DFT results

Formula; Symmetry; Case; Theory; Remark; Volume per atom [Å³ per atom]; measured
NbTiSi4; Amm2; -; TM; -; 14.2; -
Ge5Si3; P-43m; -; optB86b-vdW; -; 22.4; -
Fe2AlSi; Fm-3m; -; HSE12s; -; 10.4; -
Rb2Na4Ag2SO3; Pm; -; r2SCAN; -; 21.4; -
Ta2CoAl3; R-3m; -; PBEsol; -; 14.4; -
HfSeH2; R-3m; -3% isotropic strain within the (0001) plane; r2SCAN+D3(BJ); -; 12.1; -
Au3O2; R-3m; -; LDA; -; 15.5; -
Ta3MoC4; Pmmm; -; HSE06; -; 10.8; -
SrSn4Se3S2; Immm; -; PET-OMAD-S (machine-learned potential); -; 26.1; -
Sn2As2Te5; Cm; -; PET-OMat-S (machine-learned potential); -; 32.2; -
Mo3Sn; P4/mmm; -; AM05; -; 16.3; -
CsKRb2Mg4P4; I4mm; +2% isotropic strain within the (100) plane; MACE-MPA-0+D3(BJ) (machine-learned potential); -; 26.1; -
Sr2AsBr; C2/m; -; optB88-vdW; -; 33.1; -
Y4N2BrCl5; Cm; -; r2SCAN+D3(BJ)-ATM; -; 22.7; -
CaTa2O6; C2/m; -; PBEsol; doubtful; 13.7; CaTa2O6 (Pnma): volume = 12.41 Å³/atom (diffraction)
Cu (copper); R-3m; -; PET-OMAD-S (machine-learned potential); -; 11.3; Cu (Fm-3m): volume = 11.58 Å³/atom (diffraction)